First-principles data

TiNb4 (C2/m, monoclinic), (1 0 0) slab, 13.4-Å-thick slab | r²SCAN | vacuum work function: 3.62 eV
MgRh2Zn3Si2 (P3m1, trigonal), neutral point defect V_{Zn} (next to 4 Rh, 3 Si and 4 Zn), relative to the pure elements, supercell of 32 atoms | PET-OMat-S (machine-learned potential) | E_f: 1.19 eV
ScSbSeTe2 (P1, triclinic), neutral point defect Te_{Sb} (site 2 of 3), supercell of 30 atoms | HSE06+D3(BJ) | calculated largest eigenvalue gap in the neighborhood of the Fermi level: 0.643 eV | calculated HOMO-LUMO gap: 0.000 eV
TlNiGaF6 (P312, trigonal), (11-20) slab, 7.8-Å-thick slab | GGA-PBEsol | electron affinity (EA): 5.19 eV
NbMoN2 (P-6m2, hexagonal), neutral point defect V_{N}, relative to the pure elements, supercell of 36 atoms | HSE (remark: doubtful: it includes the strain energy of another functional's geometry) | E_f: 1.25 eV
GaAl3P2As2 (R3m) | r²SCAN | a-axis length: 3.940 angstrom | cell length c: 38.64 angstrom
potassium cyanide (Cc, monoclinic), (0 1 0) slab, 4.4-Å-thick slab | GGA-PBEsol | ionization energy: 6.52 eV
W2RuNi (P4/mmm, tetragonal), point defect Ir_{Ru}, 1 out of 8 | r²SCAN | substitutional energy: -0.57 eV
iron monoboride (Cmcm, orthorhombic), point defect Ni_{Fe}, 1 out of 12 | AM05 (remark: doubtful: it includes the strain energy of another functional's geometry) | substitutional energy: 0.40 eV
In2AlPSb2 (Cm), Ga substituting for Al (next to 2 P and 2 Sb), 1 in 6 | PET-MAD-S 1.6 (machine-learned potential) | substitutional energy: 0.29 eV
Nb2PdSi2 (P4/mbm), Hf substituting for Nb, 1 in 12 | HSE | substitutional energy: -0.51 eV
La2Y2Zn3Ga (R3m) | rVV10 | DOS within ~0.4 eV of E_F: 0.935 states/eV per atom
ordered Sr0.75Ca0.25Al2 (P3m1, trigonal), point defect Na_{Sr} (next to 12 Al and 4 Sr), 1 out of 9 | GGA-PBEsol | substitutional energy: 0.91 eV
CaHf4S8 (R-3m, rhombohedral), point defect Ti_{Hf} (site 1 of 2), 1 out of 8 | r2SCAN+rVV10 | substitutional energy: 0.45 eV
Ir2Ni (Pnma) | vdW-DF3-opt2 | DOS within ~0.4 eV of E_F: 1.366 states/eV per atom
In6PAs4Sb (P3m1), Pb substituting for In (site 4 of 6), 1 in 18 | HSE | calculated HOMO-LUMO gap: 0.000 eV
ordered Hf0.5Zr0.5Si2 (P-1, triclinic) | r²SCAN | average distance d_avg from Zr to the 10 nearest atoms: 2.799 angstrom
MgFeO2 (P4/mmm) | mBEEF | calculated energy gap: 0.00 eV
AuAg6Zn2 (C2/m, monoclinic) | HSE (remark: doubtful: it includes the strain energy of another functional's geometry) | formation enthalpy: -0.06 eV per atom
Cs2NiBr5 (I4mm, tetragonal), (1 0 0) slab, 15.0-Å-thick slab | GGA-PBEsol | total magnetic moment per atom: 0.12 μB/atom
Sc4Ru2ZnGa (R-3m) | GGA-PBEsol | lowest optical phonon frequency at Γ (imaginary shown as negative): 79.50 cm-1
Sc5Ga2Sn (Fmmm), neutral Sn vacancy, 32-atom cell, from the pure elements | GGA-PBEsol | E_f: 3.76 eV
CsRbPbCd2Se4 (Cm) | HSE | harmonic mean of the directional hole effective masses: 1.039 m0 | ΔE_mix vs. C2/m Rb2PbCd2Se4 and C2/m Cs2PbCd2Se4: 1.602 meV/atom
SnGeS2Se2 (P21/m, monoclinic), ultrathin sheet, 3 monolayers | HSE (remark: doubtful) | ionization energy: 6.69 eV
CsRbAuP (Ama2, orthorhombic), neutral point defect He_{i}, relative to the pure elements, supercell of 32 atoms | HSE (remark: doubtful: it includes the strain energy of another functional's geometry) | E_f: 0.60 eV
MnPt6Ni5 (P2/m, monoclinic), (0 0 1) slab, 12.9-Å-thick slab | GGA-PBEsol | mean nearest-neighbor separation: 2.589 angstrom | height difference between the highest and lowest nuclei in the film: 10.76 angstrom | separation of the closest pair of atoms: 2.568 angstrom
cupric oxide (I4/m, tetragonal), point defect Ag_{Cu}, 1 out of 16 | LDA+U | DOS within ~0.4 eV of E_F: 0.484 states/eV per atom
CaMgLaAg (P4mm, tetragonal), (1 1 0) slab, 8.0-Å-thick slab | HISS+SOC | DOS within ~0.2 eV of E_F: 0.664 states/eV per atom
In3AlSe6 (Cm), Hg substituting for In (4-fold site), 1 in 12 | r2SCAN+D3(BJ) | substitutional energy: 2.07 eV
Ca2PtGe2 (C2/m, monoclinic), neutral point defect V_{Ge} (4-fold site), supercell of 30 atoms | r²SCAN | DOS within ~0.4 eV of E_F: 0.412 states/eV per atom
Nb3Ru (Cmcm), (001) surface, 6.8 Å film | GGA-PBEsol | DOS within ~0.2 eV of E_F: 1.006 states/eV per atom
TmMn2Ge2 (I4/mmm, tetragonal) | PBEsol+SOC | DOS within ~0.2 eV of E_F: 2.276 states/eV per atom | largest atomic spin magnetic moment: 2.086 Bohr magnetons | maximum absolute m_orb over all atomic sites: 2.280 Bohr magnetons; vs measured: ordered moment 6.63 μB (polycrystal, for Tm, 2 K, neutron powder diffraction)